DFT results

[HISS] CrNb2CN2 (I4/mmm, tetragonal): largest atomic spin magnetic moment = 2.571 μ_B
[BEEF-vdW] KMnBiCl6 (P312, trigonal), spins antiparallel between neighbouring (10-11) planes: largest atomic spin magnetic moment = 4.484 μ_B
[TASK] V2MoSe6 (P-6m2, hexagonal): largest atomic spin magnetic moment = 1.306 μ_B
[GGA-PBEsol] ScNiO3 (Pnma, orthorhombic), spins antiparallel between neighbouring (110) planes: largest atomic spin magnetic moment = 0.002 μ_B, energy with respect to the ferromagnetically initialized state = 21.06 meV per Ni atom
[r²SCAN] Hf3MnPd12 (P4/mmm), +3% shear strain between [001] and [110] (remark: doubtful: the result may have an error that comes from the set-up or the analysis): largest atomic spin magnetic moment = 4.356 μ_B
[r²SCAN] BaOsSbO6 (P312, trigonal): largest atomic spin magnetic moment = 2.136 μ_B, median ħω of optical transitions = 7.430 eV
[HSE] VSn3S3Se5 (Pm): largest atomic spin magnetic moment = 1.196 μ_B
[WC] YV2O6 (P-31m, trigonal): largest atomic spin magnetic moment = 0.502 μ_B
[PBE0] ScAgCu2F8 (I-4, tetragonal), +3.6% biaxial (001) strain at constant perpendicular cell length: largest atomic spin magnetic moment = 0.853 μ_B
[r2SCAN+SOC] C6H6Cl6FeO9Ru2 (P-1), at 1.5 GPa: largest atomic spin magnetic moment = 3.621 μ_B, maximum absolute site-resolved orbital moment m_orb = 0.039 μ_B
[GGA-PBEsol] Fe6In2N (Fm-3m, cubic): largest atomic spin magnetic moment = 1.733 μ_B
[HSE06+D3(BJ)] VSe2 (P63mc): largest atomic spin magnetic moment = 1.282 μ_B
[B1WC] SrVO3 (P21/m): largest atomic spin magnetic moment = 0.980 μ_B
[HSE] SmSeF (P4/nmm, tetragonal), cell parameters taken from SmSF: largest atomic spin magnetic moment = 4.943 μ_B
[MVS] Cr2AuSe4 (Fd-3m), spins parallel: largest atomic spin magnetic moment = 3.166 μ_B
[PBEsol+SOC] CsNiF3 (Pm-3m, cubic) (remark: not the ground state): largest atomic spin magnetic moment = 1.725 μ_B, maximum absolute site-resolved orbital moment m_orb = 0.202 μ_B [lab value: CsNiF3 (P63/mmc): ordered moment 2.26 μB (for Ni, neutron diffraction)]
[GGA-PBEsol] Cu2CoCrO4 (P-3m1, trigonal), collinear up-up-down state: largest atomic spin magnetic moment = 2.772 μ_B, total energy with respect to the solution started from parallel spins = -0.140 meV per Cr atom
[r²SCAN] Ni2GeO4 (Fd-3m): largest atomic spin magnetic moment = 1.658 μ_B, median ħω of optical transitions = 7.854 eV [lab value: ordered moment 2.2 μB (cubic, for Ni, 4.2 K)]
[DFT-LDA] Cs2ReF6 (P-3m1): largest atomic spin magnetic moment = 1.375 μ_B
[r²SCAN] Sr2V3O8 (C2/m, monoclinic): largest atomic spin magnetic moment = 1.043 μ_B
[r²SCAN] Ba2FeTaO6 (P4/mmm, tetragonal), P4/mmm atomic arrangement with 67% mixed pairs (remark: not the ground state): largest atomic spin magnetic moment = 4.135 μ_B, energy difference ΔE with respect to the P4/mmm arrangement having 33% dissimilar-atom pairs = -9.314 meV per atom
[DFT-LDA] ReCl6 (P-31m, trigonal) (remark: doubtful: the smearing may have much effect on the result): largest atomic spin magnetic moment = 0.000 μ_B
[rVV10] Na2OsCl6 (R-3, rhombohedral), (0001) in-plane biaxial strain of -0.5%: largest atomic spin magnetic moment = 1.269 μ_B, E_strain = 0.161 meV per atom, mean biaxial stress (tension positive) = -0.237 GPa
[M05-2X] AgNiRhCl6 (P-31m, trigonal), cell parameters taken from KNiRhCl6: largest atomic spin magnetic moment = 1.735 μ_B
[r²SCAN] NbVI6 (P-31m, trigonal), under uniaxial strain of +1.5% in the [11-20] direction: largest atomic spin magnetic moment = 2.457 μ_B
[DFT-LDA] Mg2MnIBr5 (Cm), spins ferromagnetic: largest atomic spin magnetic moment = 4.249 μ_B
[r2SCAN+rVV10] hexagonal Rb2MnF6, ferromagnetic: largest atomic spin magnetic moment = 2.781 μ_B
[HSE12s] FeGaO4 (I41md): largest atomic spin magnetic moment = 3.118 μ_B
[GGA-PBEsol] weberite-type Gd3NbO7 (C222_1, orthorhombic), under +1.5% shear between [010] and [100]: largest atomic spin magnetic moment = 6.778 μ_B, E_strain = 0.642 meV per atom, σ_shear = 0.997 GPa
[GGA-PBEsol] Ba4ZrTaRu2O12 (R-3m), +1% biaxial strain in the (0001) plane: largest atomic spin magnetic moment = 0.875 μ_B, E_strain = 1.889 meV per atom, mean biaxial stress (tension positive) = 2.147 GPa
[HSE] Y6IrO12 (R-3, rhombohedral), under uniaxial strain of +3% in the [0001] direction: largest atomic spin magnetic moment = 1.758 μ_B
[PBEsol+SOC] Na2MnF6 (P-31m), spins ferromagnetic: largest atomic spin magnetic moment = 2.688 μ_B, maximum absolute site-resolved orbital moment m_orb = 0.025 μ_B